Calculated properties

crystal	space group	case	method	remark	result	experiment
ordered K0.5Li0.5HS	P-4m2, no. 115	pressurized to 12 GPa	PBE0	-	calculated band gap 3.7 eV	-
InCrO3	Pna21	+0.8% biaxial strain in the (100) plane	PW91	-	hole mass (harmonic mean over directions) 2.337 m_e; largest spin moment on one atom 2.774 μB	unstrained InCrO3 (Pnma): ordered moment = 2.5 μB (for Cr, 1.5 K, neutron powder diffraction)
TiBiAl2O6	R32, no. 155	-	MACE-MPA-0 (machine-learned potential)	-	volume 10 Å³ per atom	-
Hf2ZrO6	Immm	-	DFT (LDA)	doubtful: it includes the strain energy of another functional's geometry	formation energy -3.8 eV per atom	-
Na4Ni3ZnF12	Im-3m, no. 229	-	DFT-r2SCAN	-	magnetic moment 0.1 μB per atom	-
ReSTe	P-3m1	-	DFT-r2SCAN	doubtful: it includes the strain energy of another functional's geometry	formation energy 0.0 eV per atom	-
Mo5Ag	P2/m	-1% uniaxial strain along [001]	DFT-PBE	-	longest distance from Ag to its first shell of neighbours 3.264 Å; mean transverse strain 0.364 %	-
TiMoTe4	P-6m2, no. 187	-	rev-vdW-DF2	-	volume 26 Å³ per atom	-
LiNi2Tl	P6_3/mmc, no. 194	-	SevenNet-l3i5 (machine-learned potential)	-	volume 15 Å³ per atom	-
B2 YRh	Pm-3m	-	DFT-PBEsol	-	density 8.236 g/cm³; mean distance to the nearest neighbour 2.929 Å; lattice constant a 3.382 Å; mean distance from the Rh site to its 8 nearest neighbours 2.929 Å	a = 3.41 Å (CsCl type, 298 K)
Pd4SiGe3	P21/m	-	CHGNet 0.3.0 (machine-learned potential)	-	volume 16 Å³ per atom	-
α-cesium lead iodide	-	-	GLLB-SC	-	calculated smallest direct gap 2.182 eV	-
NbMoS2Se2	P-6m2, no. 187	pressurized to 6 GPa	DFT-PBE	-	density of states at the Fermi level 0.533 states/eV per atom	-
HfTiV2O8	Cm	-1.2% biaxial strain in the (010) plane	DFT-PBEsol	-	lattice constant a 10.42 Å; lattice constant b 3.886 Å; lattice constant c 7.386 Å; density 5.447 g/cm³; mean distance to the nearest neighbour 1.859 Å; shortest distance from Hf to its first shell of neighbours 1.999 Å	-
ordered MoS0.5SeTe0.5	Pm, no. 6	-3% axial strain in the [010] direction	HSE06@PBE	-	calculated band gap 1.1 eV	-
ordered Sr0.5Ca0.5S	P4/mmm, no. 123	-	rVV10	-	hole mass (harmonic mean over directions) 0.508 m_e; shear modulus (Hill average) 36.85 GPa; Young's modulus (Hill average) 90.55 GPa; elastic constant C11 102.0 GPa; elastic constant C12 44.22 GPa	-
Pb4SiIBr3	P-43m, no. 215	-	DFT (LDA)	-	volume 38 Å³ per atom	-
ordered W0.375Mo0.625N	Cm, no. 8	under biaxial strain of -1% in the (001) plane	DFT-PBEsol	-	density of states within about 0.4 eV of the Fermi level 0.399 states/eV per atom; energy relative to the unstrained cell 4.133 meV/atom; mean in-plane stress, positive in tension -6.792 GPa	-
T′-lanthanum cuprate	-	-	DFT-PBEsol	-	volume 14 Å³ per atom	La2CuO4 (Cmce): volume = 13.63 Å³/atom (diffraction)
RuCoPtSi6	Imm2, no. 44	under biaxial strain of -0.5% in the (100) plane	DFT-PBE	-	volume 15 Å³ per atom	-
Nb2S5	Pbam, no. 55	-	SCAN	doubtful: it includes the strain energy of another functional's geometry	formation energy -0.8 eV per atom	-
Sc6SSe4Te4	-	sheet	DFT-r2SCAN	doubtful	electron effective mass 0.59 electron masses	-
PdNiSi2	Pmn2_1, no. 31	using the PdNiGe2 cell parameters	DFT-PBEsol	-	mean distance to the nearest neighbour 2.392 Å; mean distance from the Si site to its 8 nearest neighbours 2.577 Å	-
GeSb2SeTe3	-	sheet, +1% equibiaxial in-plane strain	PET-OMAD-S (machine-learned potential)	-	energy relative to the unstrained cell 1.169 meV/atom; mean in-plane stress, positive in tension 0.847 N/m	-